[GFN1-xTB (tight binding)] SnSi2 [I-4m2, no. 119], (001) biaxial strain, ε = +2%: cell volume per atom = 25.6 Å3/atom
[PBEsol] AgInCl4 [I-4, no. 82], 3 GPa: min. optical phonon freq. at Γ (imag. as negative) = 34.80 cm^-1, ε_∞ (isotropic average) = 3.796, static refractive index n(0) averaged over directions = 1.948
[r2SCAN+D3(BJ)-ATM] Cs4AuCuAs2 [C2/m]: min. optical phonon freq. at Γ (imag. as negative) = 36.59 cm^-1
[PBEsol] Ta3NbPt [Cm, no. 8]: bulk modulus = 222 GPa
[LDA] CsCl-type FeV: cell volume per atom = 11.1 Å3/atom [experiment: volume = 12.32 Å³/atom (diffraction)]
[r2SCAN+SOC] BaYPd2Ga2 [P-3m1, no. 164]: cell volume per atom = 23.5 Å3/atom
[HSE06] SnPbBe2SeTe3 [Pm, no. 6]: calculated smallest valence-to-conduction band gap at the same k-point = 1.369 eV
[r²SCAN] Mg4LaY [F-43m, no. 216]: unit-cell parameter a = 8.670 angstrom, mass density = 3.313 g cm⁻³, mean distance to the closest neighbouring atom = 3.236 angstrom
[r²SCAN] BaRh6Si4 [P-6m2, no. 187]: near-Fermi-level density of states (DOS, window half-width ≈ 0.4 eV) = 0.336 states/eV per atom
[PBEsol] TiRe3S6Te2 [P3m1, no. 156] (remark: doubtful: it includes the strain energy of another functional's geometry): E_form = -0.42 eV per atom
[HSE06] Cs2SrMnI2Br4 [I4/mmm, no. 139]: magnetic moment per atom = 0.50 μB/atom
[HSE06] Ba3InO4F [I4/mcm, no. 140]: min. optical phonon freq. at Γ (imag. as negative) = -56.12 cm^-1
[r²SCAN] CaCuF6 [R-3, no. 148]: lattice constant c = 14.20 angstrom, mass density = 3.503 g cm⁻³, mean distance to the closest neighbouring atom = 1.876 angstrom, smallest first-neighbour distance of copper = 1.817 angstrom, distance from Cu to its farthest first-shell neighbor = 1.817 angstrom
[HSE06] HfZrCoNi [Amm2, no. 38], (001) biaxial strain, ε = -1%: near-Fermi-level density of states (DOS, window half-width ≈ 0.2 eV) = 0.598 states/eV per atom, average v_F = 3.592 10⁵ m/s, E_strained − E_unstrained = 2.411 meV/atom, average of the two in-plane principal stresses (tension taken as positive) = -2.368 GPa
[OFR2] B2NAs [Pmn21]: E_form = -0.05 eV per atom
[PBEsol] Zn2Si [Immm, no. 71] (remark: doubtful: two programs disagree under PBEsol): average v_F = 12.65 10⁵ m/s, Poisson's ratio ν_H in the Hill approximation = 0.414, longitudinal sound velocity v_l (polycrystalline) = 4.083 km s⁻¹
[HISS] TiPd7 [Fm-3m, no. 225]: Poisson's ratio ν_H in the Hill approximation = 0.330, longitudinal sound velocity v_l (polycrystalline) = 5.041 km s⁻¹, polycrystalline transverse sound velocity = 2.538 km s⁻¹, θ_D from elastic constants = 345.1 K
[r2SCAN+rVV10] BiAsSe3 [R3m, no. 160]: conduction-band effective mass = 0.21 m_0
[rVV10] TeAsCl [P6_3mc, no. 186], uniaxial ε_[1-100] = +2.4%, ε_⊥ = 0 (remark: without LO-TO splitting): maximum zone-center phonon frequency (no LO-TO splitting) = 238 cm^-1
[MEAM (force field)] PtCu3 [Pm-3m, no. 221]: min. optical phonon freq. at Γ (imag. as negative) = 108.0 cm^-1
[BEEF-vdW] WGa2 [R-3m, no. 166]: E_form = 0.61 eV per atom
[SCAN+rVV10] TiSn3O8 [C222]: excess enthalpy over a mechanical mixture of I41/amd TiO2 and I41/amd SnO2 = 16.80 meV/atom
[LDA] CdI2-type VI2 [P-3m1], +3% uniaxial strain along [1-100], other dimensions held: highest spin magnetic moment among all atomic sites = 2.677 μ_B, E_strained − E_unstrained = 5.660 meV/atom, uniaxial stress (tension positive) = 1.983 GPa
[PBEsol+U] GdNi2B2C [I4/mmm, no. 139]: cell volume per atom = 10.7 Å3/atom